Calculated properties

Ru$_{2}$CuAl$_{3}$ intermetallic (P3m1) by DFT (PBEsol) → density of states N(E) averaged over approximately E$_{F}$ ± 0.2 eV 0.561 states/eV per atom, isotropic shear modulus μ (Hill approximation) 85.57 GPa, Hill-averaged Young's modulus 218.7 GPa, stiffness matrix element C11 279.6 GPa, stiffness matrix element C12 117.3 GPa, stiffness matrix element C13 83.87 GPa
ordered In$_{0.75}$Ga$_{0.25}$Sb (R3m) by r2SCAN meta-GGA → volumetric mass density 5.559 g/cm^3, nearest-neighbor distance averaged over all atoms 2.768 Å, a-axis length 4.563 Å, c 44.78 Å, average nearest-neighbor distance at the 4-coordinate Sb site 2.797 Å
Na$_{2}$AcBiSe$_{4}$ (sodium actinium bismuth selenide) (P2/m) by HSE06 hybrid DFT → formation energy per atom -1.4 eV per atom
Sc$_{3}$Hf$_{2}$AlRh$_{6}$ intermetallic (Immm), (010) biaxial strain, ε = -3.6% by AM05 → density of states N(E) averaged over approximately E$_{F}$ ± 0.4 eV 0.507 states/eV per atom
Hg3As2Cl2 (P-1) by r²SCAN+D3(BJ) → calculated bandgap 1.1 eV
Ca$_{2}$MgGa$_{3}$ intermetallic (R$\bar{3}$m), keeping the Ca$_{2}$MgAl$_{3}$ lattice by r2SCAN meta-GGA → density of states N(E) averaged over approximately E$_{F}$ ± 0.2 eV 0.451 states/eV per atom, direction-averaged Drude plasma frequency 6.293 eV, ω$_{p}$ (basal plane) 6.928 eV, ω$_{p}$ ∥ c 4.779 eV, ⟨ρλ⟩ (orientational average) 11.58 10⁻¹⁶ Ω m², resistivity–mean free path product in the basal plane 10.26 10⁻¹⁶ Ω m²
ordered ZnS$_{0.25}$Se$_{0.75}$ (P3m1), (0001) biaxial strain, ε = -1.5% by Stillinger-Weber (force field) → strain energy 4.038 meV/atom, mean in-plane normal stress in the tension-positive convention -2.044 GPa
ScTiRh intermetallic (P4/nmm) by PBEsol+SOC → calculated bandgap 0.0 eV
Mg$_{3}$Hf$_{2}$ intermetallic (R$\bar{3}$m) by DFT (PBEsol) → bulk modulus K 60 GPa
zinc-blende ZnO, under +2.25% shear between [001] and [110] by DFT (PBEsol) → lowest optical-branch frequency at the BZ center (negative for an imaginary mode) 383.6 cm⁻¹, κ$_{l}$,avg (300 K) 53.37 W/(m·K), lattice thermal conductivity (κ$_{xx}$ + κ$_{yy}$ + κ$_{zz}$)/3 at 300 K with one isotope per element 59.77 W/(m·K) [lab value: unstrained ZnO (hexagonal, P63mc): thermal conductivity = 54 W/(m K) (300 K, mean over crystal axes)]
GeO$_{5}$Sr$_{3}$ (P$\bar{4}$3m) by rigid-ion Morse (force field) → mean atomic volume 17 A^3/atom
Ru$_{2}$PtNi intermetallic (Cmmm), (100) biaxial strain, ε$_{∥}$ = +2.4%, ε$_{⊥}$ = 0 by HSE06 hybrid DFT → calculated bandgap 0.0 eV
MgSiO3 (R3c) by r²SCANh → calculated minimum direct energy gap 7.483 eV [lab value: MgSiO3 (enstatite, Pbca): band gap = 8.8 eV (300 K, normal-incidence specular reflectance)]
CoNiB$_{2}$ (cobalt nickel boride) (Amm2), 8 GPa by DFT (PBEsol) → electron-phonon coupling strength λ 0.338, electron MFP at 300 K 6.469 nm
Ga6Sb3Se2S (C2/m) by PET-OMAD-S (machine-learned potential) → isotropic shear modulus μ (Hill approximation) 18.00 GPa, Hill-averaged Young's modulus 49.34 GPa, maximum phonon frequency at Γ (simulation cell) 165.0 cm⁻¹, ν (Hill average) 0.370, longitudinal wave speed c$_{L}$ in a polycrystal 3.705 km s⁻¹, aggregate shear-wave velocity V$_{S}$ 1.682 km s⁻¹
Ti3Cu (Immm) by DFT (PBEsol) → formation energy per atom 0.0 eV per atom
Hf3ZrSe5Te3 (P3m1), on the lattice of Hf3TiSe5Te3 by r²SCAN+rVV10 (remark: without LO-TO splitting) → ω$_{max}$(Γ) 255 cm⁻¹
C$_{5}$NbSi$_{3}$Ti (P3m1) by DFT (PBEsol) → lowest optical-branch frequency at the BZ center (negative for an imaginary mode) 49.48 cm⁻¹
KCaSb (P4/nmm) by mBJ (remark: doubtful) → orientationally averaged effective hole mass (harmonic average) 3.210 m0
Si3N2O3 (Cmcm) by r2SCAN meta-GGA (remark: doubtful: it relaxed to a cell whose proportions differ from the given one's by over 8%) → ε(0) 13
ordered Ga$_{0.25}$Al$_{0.75}$N (C2/m), (001) biaxial strain, ε = -3% by OFR2 → mean atomic volume 8 A^3/atom
ordered Hg$_{0.6}$Zn$_{0.4}$S$_{0.8}$Te$_{0.2}$ (R3m), keeping the Cd$_{3}$Zn$_{2}$S$_{4}$Te lattice by HSE06 hybrid DFT → calculated minimum direct energy gap 0.558 eV
cadmium selenide (CdSe) (P6$_{2}$22) by DFT (PBEsol) → mean atomic volume 25 A^3/atom [lab value: CdSe (P63mc): volume = 28.05 Å³/atom (diffraction)]
ScLiTe2 (R3m) by r2SCAN meta-GGA → calculated bandgap 1.0 eV
ordered Ga$_{1.5}$Al$_{0.5}$NP (Cm) by PET-OMat-S+D3(BJ) (machine-learned potential) (remark: without LO-TO splitting) → ω$_{max}$(Γ) 564 cm⁻¹
Ni$_{2}$CuZn intermetallic (C2/m), keeping the Ir$_{2}$CuZn lattice by HSE06 hybrid DFT (remark: doubtful; without LO-TO splitting) → ω$_{max}$(Γ) 192 cm⁻¹
LiO (P-62m), at 3 GPa by DFT-LDA → calculated minimum direct energy gap 2.724 eV [lab value: LiO (P63/mmc) at ambient pressure: optical gap = 3.0 eV (powder, 295 K, UV/Vis diffuse reflectance)]
Ru2Ni4AlGe5 (I4/mmm) by SOGGA → density of states N(E) averaged over approximately E$_{F}$ ± 0.4 eV 0.397 states/eV per atom
Ni$_{8}$LiCu$_{3}$ intermetallic (P$\bar{3}$m1) by mBEEF (remark: doubtful: it includes the strain energy of another functional's geometry) → energy relative to the composition-weighted average of Ni$_{2}$Cu and Ni$_{2}$Li in their P$\bar{3}$m1 forms -38.56 meV/atom
MnAu$_{5}$ intermetallic (P$\bar{6}$2m), 6 GPa by DFT (PBEsol) → mean atomic volume 16 A^3/atom
AgHg$_{2}$AlS$_{4}$ (silver mercury aluminum sulfide) (I$\bar{4}$2m) by r2SCAN meta-GGA → conduction-band effective mass 0.14 m0
Li$_{3}$BaSr$_{2}$P$_{3}$ (lithium barium strontium phosphide) (R32) by PBEsol+D3(BJ) → conduction-band effective mass 0.16 m0